First-principles data

| compound | symmetry | system | measured | method | volume [Å³ per atom] |
|---|---|---|---|---|---|
| Sc₂Si | Cmcm, orthorhombic | - | - | r2SCAN meta-GGA | 20.5 |
| Hf3TaCN3 | P4/mmm | - | - | MACE-MPA-0 (machine-learned potential) | 11.6 |
| FeGa | Pm3̄m, cubic | - | FeGa (R-3m): volume = 13.33 Å³/atom (diffraction) | DFT-LDA | 11.4 |
| Al₂O₃ | R3m, rhombohedral | - | Al2O3 (R-3c): volume = 8.50 Å³/atom (diffraction) | DFT (PBEsol) | 9.1 |
| A-type Y2O3 | P-3m1 | +0.75% uniaxial strain along [1-100] | unstrained Y2O3 (Ia-3): volume = 14.81 Å³/atom (diffraction) | PET-MAD-S 1.6 (machine-learned potential) | 13.6 |
| In₄Se₃S | R3m, rhombohedral | uniaxially strained by -0.5% along [112̄0] | - | HSE06+D3(BJ) | 27.3 |
| MgZnSeS | P1, triclinic | +2.4% (001) biaxial strain | - | DFT-LDA | 22.1 |
| HgO₂ | Pa3̄, cubic | - | HgO2 (Pbca): volume = 14.62 Å³/atom (diffraction) | DFT (PBEsol) | 13.8 |
| Sc₂HfC₂ | Immm, orthorhombic | - | - | rev-vdW-DF2 | 15.1 |
| Ga5PAs4 | I-4m2 | -1.6% biaxial strain in the (001) plane | - | PET-MAD-S 1.6 (machine-learned potential) | 21.9 |
| Y₂ZrN₃ | P3̄m1, trigonal | - | - | HSE06 hybrid DFT | 13.5 |
| In3Al2P4Sb | Imm2 | -0.8% uniaxial strain along [100] | - | DFT (PBEsol) | 24.8 |
| TeS₂ | R3̄m, rhombohedral | -1% (0001) biaxial strain | - | rVV10 | 25.4 |
| AgCu₂AlS₄ | I4̄2m, tetragonal | - | - | r2SCAN meta-GGA | 19.2 |
| BaPdGeSi₂ | I4mm, tetragonal | - | - | optB88-vdW | 21.5 |
| W₂Ni | I4/mcm, tetragonal | - | - | optB86b-vdW | 14.0 |